DFT results

[r²SCAN] Al2As2In3Sb3 (space group Imm2, orthorhombic) (remark: without LO-TO splitting): top zone-centre optical mode = 335 cm-1
[r2SCAN+D3(BJ)] copper(I) dicyanamide (space group Cmcm, orthorhombic), -2% biaxial strain parallel to (001) (remark: without LO-TO splitting): top zone-centre optical mode = 2409 cm-1; vs expt.: unstrained CuC2N3 (Cmcm): highest zone-centre phonon 2294 cm⁻¹ (powder, Raman and infrared spectroscopy)
[GGA-PBEsol] Mg4RhNi (space group I422) (remark: without LO-TO splitting): top zone-centre optical mode = 311 cm-1
[PET-OMat-S (machine-learned potential)] MgS4Se4Zn7 (space group P3m1, trigonal) (remark: without LO-TO splitting): top zone-centre optical mode = 367 cm-1
[HSE] Co3Ni (space group Pm-3m), at 6 GPa (remark: without LO-TO splitting): top zone-centre optical mode = 308 cm-1
[HSE12] delta-AuSn, uniaxially strained by -0.5% along [0001] (remark: without LO-TO splitting): top zone-centre optical mode = 160 cm-1
[GGA-PBEsol] F2Rb (space group I4/mmm, tetragonal), uniaxially strained by +1% along [100] (remark: without LO-TO splitting): top zone-centre optical mode = 424 cm-1
[GGA-PBEsol] zinc telluride (space group P6_422, hexagonal) (remark: without LO-TO splitting): top zone-centre optical mode = 203 cm-1; vs expt.: ZnTe (zinc blende, F-43m): highest zone-centre phonon 177 cm⁻¹ (single crystal, 300 K, off-resonance Raman)
[PBEsol+D4] zinc-blende aluminum arsenide, biaxially strained by +2% in the (111) plane, cell otherwise fixed (remark: without LO-TO splitting): top zone-centre optical mode = 347 cm-1; vs expt.: unstrained AlAs (zinc blende, F-43m): highest zone-centre phonon 363 cm⁻¹ (Raman)
[r²SCAN] Ba3Mg2Cu2As4 (space group P-3m1) (remark: without LO-TO splitting): top zone-centre optical mode = 290 cm-1
[optPBE-vdW] Cu2Ni (space group I4/mmm, tetragonal), uniaxially strained by -1.6% along [110] (remark: without LO-TO splitting): top zone-centre optical mode = 238 cm-1
[GFN1-xTB (tight binding)] B3N2P (space group I-4m2, tetragonal), under uniaxial strain of +4.5% in the [100] direction, other dimensions fixed (remark: without LO-TO splitting): top zone-centre optical mode = 949 cm-1
[GGA-PBEsol] Ba2O3Sr (space group Immm, orthorhombic), uniaxially strained by -1.5% along [010] (remark: without LO-TO splitting): top zone-centre optical mode = 315 cm-1
[LDA] Kr (space group Pm-3n) (remark: without LO-TO splitting): top zone-centre optical mode = 100 cm-1
[GGA-PBEsol] AgCo7 (space group P4/mmm, tetragonal) (remark: without LO-TO splitting): top zone-centre optical mode = 260 cm-1
[r²SCAN] GeSiC2 (space group R3m), at 20 GPa (remark: without LO-TO splitting): top zone-centre optical mode = 1002 cm-1